DFT results

Q: What does PBE0 give for ZnIn2SiN4 [I-42m] (on the lattice of ZnIn2GeN4)?
A: The theoretical bandgap is 2.60 eV.

Q: What does DFT (r2SCAN) give for LaCuAl5 [P4/mmm]?
A: The theoretical bandgap is 0.00 eV.

Q: What does DFT (r2SCAN) give for Ni3Sn [P6_3/mmc] (remark: without LO-TO splitting)?
A: The maximum zone-center phonon frequency (no LO-TO splitting) is 270 1/cm.

Task: estimate the DFT (PBEsol) result for GeSnSSe [Cm].
Answer: volume 22.9 Å³/atom

Task: estimate the DFT (PBEsol) result for Fr2PI4Br [I4mm].
Answer: mean electronic dielectric constant ε∞ 4.238 and n∞ (orientational average) 2.059

Task: estimate the AM05 result for CoPtSi4 [P4/mmm] (remark: doubtful: the cell and its end members may not have kept one structure).
Answer: ΔE_mix vs. Fm-3m CoSi2 and Fm-3m PtSi2 -13.67 meV per atom

Q: What does MACE-MPA-0 (machine-learned potential) give for AgYSSe [R3m]?
A: The second-order elastic constant C11 is 90.08 GPa, the second-order elastic constant C12 is 38.14 GPa, the second-order elastic constant C13 is 32.37 GPa, the second-order elastic constant C33 is 55.72 GPa and the second-order elastic constant C44 is 0.29 GPa.

Q: What does DFT (r2SCAN) give for Mg2Cu2Al [Immm]?
A: The electron-phonon resistivity at 300 K is 6.7 micro-ohm cm.

Task: estimate the DFT (r2SCAN) result for VRh7 [Fm-3m] (remark: without LO-TO splitting).
Answer: maximum zone-center phonon frequency (no LO-TO splitting) 260 1/cm

Q: What does Stillinger-Weber (force field) give for Zn3SSe2 [I-4m2] (+2.4% biaxial strain in the (001) plane, other dimensions held)?
A: The total energy per atom referenced to zero strain is 12.41 meV per atom and the direction-averaged in-plane stress σip (positive for tension) is 3.665 GPa.

Task: estimate the TM result for Cu3Te [Pm-3m].
Answer: volume 14.3 Å³/atom

Q: What does HSE06+D3 give for Sr2CdI6 [P-31m] (at 4.5 gigapascals) (remark: without LO-TO splitting)?
A: The maximum zone-center phonon frequency (no LO-TO splitting) is 168 1/cm.

Task: estimate the AM05 result for SrN6 [Fddd] (at 5 gigapascals).
Answer: theoretical Eg (direct) 3.503 eV

Q: What does rMS-RPBEl give for Zr4TiAg [P4/mmm]?
A: The N(E) within ~0.2 eV of EF is 1.202 states/eV per atom.

Q: What does HISS+SOC give for Al6GaSb3As4 [R3m]?
A: The theoretical Eg (direct) is 0.771 eV.

Q: What does DFT-LDA give for Au5In [P4/mmm]?
A: The N(E) within ~0.2 eV of EF is 0.359 states/eV per atom.

Task: estimate the DFT (r2SCAN) result for VTiCN [R3m] (at 7.5 GPa).
Answer: N(E) within ~0.2 eV of EF 0.397 states/eV per atom and ⟨vF⟩ 4.501 10⁵ m/s

Task: estimate the BEEF-vdW result for Hf2TaC3 [I4/mmm].
Answer: volume 12.0 Å³/atom

Task: estimate the DFT (PBEsol) result for Sr2NF [R-3m].
Answer: Voigt–Reuss–Hill shear modulus 36.31 GPa, VRH Young's modulus 90.75 GPa, second-order elastic constant C11 128.4 GPa, second-order elastic constant C12 36.16 GPa and second-order elastic constant C13 33.62 GPa

Q: What does DFT (PBEsol) give for MgCd3Sn2O8 [R-3m]?
A: The compression modulus is 142 GPa.

Q: What does SevenNet-0 (machine-learned potential) give for MgY3C [Pm-3m] (uniaxial [110] strain of +2%) (remark: without LO-TO splitting)?
A: The maximum zone-center phonon frequency (no LO-TO splitting) is 341 1/cm.

Task: estimate the PET-OMat-S (machine-learned potential) result for Mn2InGa [P4/mmm] (cell parameters taken from Ti2InGa) (remark: without LO-TO splitting).
Answer: maximum zone-center phonon frequency (no LO-TO splitting) 163 1/cm

Experimentally, Sr2SnO4 (Cmce) at ambient pressure has an optical gap of 4.6 eV (roughly, at an unstated temperature, by optical absorption).
Task: estimate the r2SCAN+D3(BJ) result for distrontium stannate [Cmce] (at 2.5 gigapascals).
Answer: theoretical bandgap 3.93 eV

Task: estimate the AM05 result for InGeSb2 [R-3m].
Answer: lowest optical-branch frequency at the BZ center (negative for an imaginary mode) 91.01 1/cm

Q: What does r2SCAN+rVV10 give for Mg6TiO8 [Fm-3m] (uniaxial [001] strain of +0.75%)?
A: The total energy per atom referenced to zero strain is 0.310 meV per atom and the uniaxial stress (tension positive) is 1.642 GPa.

Task: estimate the PET-MAD-S 1.6 (machine-learned potential) result for Sn2SiGe5 [Cm] (+3% (001) biaxial strain, out-of-plane dimension fixed).
Answer: total energy per atom referenced to zero strain 18.12 meV per atom and direction-averaged in-plane stress σip (positive for tension) 3.595 GPa

Task: estimate the DFT (PBEsol) result for Ba2AgAs [R-3m] (remark: doubtful).
Answer: mean electronic dielectric constant ε∞ 11.76 and n∞ (orientational average) 3.430

As measured, Cs2TiBr6 (Fm-3m) has a formation enthalpy of -1553 kJ/mol.
Task: estimate the PET-OMat-S+D3(BJ) (machine-learned potential) result for vacancy-ordered double perovskite caesium titanium bromide.
Answer: heat of formation -1.81 eV per atom

Task: estimate the DFT (r2SCAN) result for Ba2Y2LiAg3 [I4mm] (uniaxial [001] strain of -1.5%).
Answer: N(E) within ~0.2 eV of EF 0.872 states/eV per atom, total energy per atom referenced to zero strain 0.805 meV per atom and uniaxial stress (tension positive) -0.623 GPa

Task: estimate the PET-MAD-S 1.6 (machine-learned potential) result for Cs2La2SSe3 [P3m1].
Answer: Voigt–Reuss–Hill shear modulus 20.71 GPa, VRH Young's modulus 51.53 GPa, second-order elastic constant C11 64.11 GPa, second-order elastic constant C12 20.05 GPa, second-order elastic constant C13 18.96 GPa and second-order elastic constant C33 58.51 GPa

Task: estimate the r2SCAN+D3(BJ)-ATM result for scandium orthoaluminate [P2_1/m] (biaxial ε∥ = +3%, (100) plane).
Answer: total energy per atom referenced to zero strain 16.46 meV per atom and direction-averaged in-plane stress σip (positive for tension) 7.360 GPa

Task: estimate the DFT (r2SCAN) result for Sc4CB [P2/m].
Answer: volume 19.1 Å³/atom